B3LYP-D4/C-PCM run on sixth intermediate in the aqueous cleavage of the Si-N bond of Si(NH2)3-NH2 (a cluster model of silicon nitride) by HF with H3O⁺, 3 further explicit waters, etchant at 1 mol/L, its parts already together, associative path; at this point: adduct finished: Si-N bond distance (bond to the leaving group) = 1.951 angstrom
DFT-r2SCAN run on asymmetric 48.9° grain boundary (1 -4 0)/(-10 -2 7) (Σ51) in fcc Rh finished: largest interstitial void radius (void center to nearest nucleus) = 2.17 angstrom
HSE06-D3//r²SCAN+rVV10 run on HCl on the α-cristobalite SiO2(101) facet with 4.9 NH2 moieties per nm², not dissociated, surface concentration 0.61E14 cm-2 (remark: not checked against measurements; the surface is metastable, as it has a lower form; at best metastable, as a reacted form is lower in r2SCAN+rVV10) finished: energy of adsorption, negative when adsorption is favorable = -0.44 eV
scalar-relativistic r²SCAN run on isolated system of one neutral sulfur atom and one neutral yttrium atom, energetically lowest electronic state obtained finished: highest occupied molecular orbital energy at a separation of 0.2 Å = -2.74 eV, highest occupied molecular orbital energy at a separation of 0.25 Å = -2.75 eV, highest occupied molecular orbital energy at a separation of 0.3 Å = -2.64 eV, highest occupied molecular orbital energy at a separation of 0.35 Å = -2.57 eV, highest occupied molecular orbital energy at a separation of 0.4 Å = -2.56 eV, highest occupied molecular orbital energy at a separation of 0.45 Å = -4.64 eV
rev-vdW-DF2//r²SCAN+rVV10 run on amorphous Al2O3 with 7.2 OH per nm², carrying the product of MoCl5 → MoCl4* + Cl* (with one of the surface's O pulled off it and onto the Mo in the product's settled form, so that the unit has no bond to the surface), reaction MoOCl4* + H2 → MoHCl4(OH)*, 1.11 nm² cell (remark: not checked against measurements; one patch of a glass that a learned potential made; the precursor's own reaction is doubtful; the slab has a lower form) finished: E_a from the adsorbed state = 1.94 eV, transition-state energy referenced to the reactants at infinite separation = 1.88 eV, E(adsorbed products) − E(separated reactants), with the surface annealed = 0.97 eV
B2GP-PLYP-D3(BJ)//ωB97X-D3(BJ) run on gas-phase dissociative ionization e⁻ + SnMeI2 → SnI2 + CH3⁺ + 2 e⁻ (remark: not checked against measurements) finished: 0 K thermochemical limit for the reaction = 10.77 eV
rev-vdW-DF2 run on Pt_Ru in RuSi(110) (CsCl type, Ru/Si termination, depth 0.2 Å) (remark: this method missed its lab check on pure metals) finished: E_sub (Pt replacing Ru, solid Pt and Ru as references) = -0.31 eV, E_segr from a like site at 4.2 Å depth to this site (negative if exothermic) = -0.96 eV
DFT-r2SCAN run on amorphous Ga2O3, Ga atom (bonded to 4 O; 3.96 Å from the defect) at an O vacancy (charge 0; the missing O was bonded to 3 Ga; nearest metals Ga at 1.3 Å, Ga at 1.7 Å, Ga at 2.4 Å, Ga at 3.3 Å and Ga at 3.7 Å) (remark: not checked against measurements; a learned potential made the glass; with the core hole its sign may differ) finished: initial-state Ga 1s core-level binding energy shift relative to the Ga average in the defect-free film = 0.20 eV, Ga 1s binding energy shift in the initial-state approximation, relative to the same atom without the defect = -0.01 eV
rev-vdW-DF2 run on Ta5B6 (space group #65) finished: atomic volume = 10.7 Å³ per atom [experiment: volume 10.61 Å³/atom (diffraction)]
PBEsol ΔSCF on HSE06 geometries run on SiO2 on polar-face GaN, N atom (bonded to 4 Ga at 1.89 to 2.05 Å; 4.7 Å from the defect's centre; 1.2 Å into the GaN from the interface at the N face (000-1) of GaN) at an N vacancy (charge +3; 5.9 Å into the GaN from the interface at the N face (000-1) of GaN) in a stack (remark: atoms' shifts narrowly missed their lab check; one small model of the interface; not converged with the cell's size) finished: ΔBE (N 1s, same atom, with defect minus without) = 0.49 eV, initial-state term of ΔE_B(N 1s) relative to the same atom in the defect-free model = 0.51 eV
PBE0-D3(BJ) on r²SCAN+rVV10 geometries run on Si2N2O with an amorphous structure, reaction Si-O + NH3 → Si-NH2 + H-O of one molecule with one Si-O bond, attack on Si bonded to 3 O and 1 N, cleaving one typical 1.61 Å bond to O that bridges 2 Si at 122° (remark: barely checked against measurements; a learned potential made the glass; other bonds change too; probably about 0.2 eV too low, to judge by coupled cluster on molecules; includes the molecule's move from another atom, where it may react more easily; the attacked bond doesn't fully break) finished: activation energy relative to the molecule's lowest-energy state next to the bond = 2.78 eV
HSE06 on r²SCAN geometries run on low-density amorphous structure of InGaZnO4 at 5.24 grams per cubic centimetre, O atom (bonded to 2 In and 1 Ga at 1.81 to 2.10 Å), non-defective cell, melt-quench realization 5 (remark: such values missed their lab check; a learned potential made the glass; the sign means little, as η is near 1) finished: ¹⁷O QCC (C_Q) = 4.32 MHz
transition-state theory on r²SCAN+rVV10 run on hydroxylated monoclinic ZrO2(-111), with 4.5 bridging OH per nm², MoCl5 adsorbed on a full inhibitor layer of (dimethylamino)trimethylsilane (bound by SiMe3(NMe2) + H* → SiC3H9* + C2H7N; 3.0 per nm²), less one molecule per cell,, 1.33 nm² cell (remark: not checked against measurements; with estimated vibrations) finished: Arrhenius desorption activation energy of the intact molecule at 400 °C = 1.83 eV, log10 A (s⁻¹), molecular desorption, 400 °C = 17.8, lg(k_des/s⁻¹), molecular desorption, T = 250 °C = 0.1, lg(k_des/s⁻¹), molecular desorption, T = 400 °C = 4.1, lg(k_des/s⁻¹), molecular desorption, T = 550 °C = 6.6
r²SCAN+rVV10//rev-vdW-DF2 run on Al(C2H5)3 adsorbed on (111)-oriented, Al/Sc-terminated Al3Sc after prior adsorption of 6.9 Cl atoms per nm², slab cell with a surface area of 1.16 nm² (remark: the same calculation in rev-vdW-DF2 missed its lab check on clean surfaces; it binds differently on the clean surface) finished: adsorption energy penalty vs. the clean surface (positive = weaker binding) = 0.64 eV
HSE06 on r²SCAN geometries run on amorphous phase of In-Ga-Zn-O with 5:1:6 cation stoichiometry, O atom (bonded to 1 In and 3 Zn; 3.07 Å from the defect) at an O vacancy (charge 0; the missing O was bonded to 1 In, 1 Ga and 2 Zn; nearest metals Ga at 1.5 Å, In at 2.0 Å, Zn at 2.1 Å, Zn at 2.8 Å and Zn at 2.9 Å) (remark: such values missed their lab check; a learned potential made the glass) finished: ¹⁷O QCC (C_Q) = 2.33 MHz
transition-state theory on r²SCAN+rVV10 run on Si(100)-(2×1), with one H on each dimer atom, reaction Si-H* + TaCl5 → Si-TaCl4* + HCl (ligand exchange on a hydrogen-ended surface), 1.18 nm² cell (remark: not checked against measurements) finished: log10(k_f/s⁻¹) at 300 °C starting from the adsorbed pre-reaction complex = 1.4, log10(k_f/s⁻¹) at 400 °C starting from the adsorbed pre-reaction complex = 3.2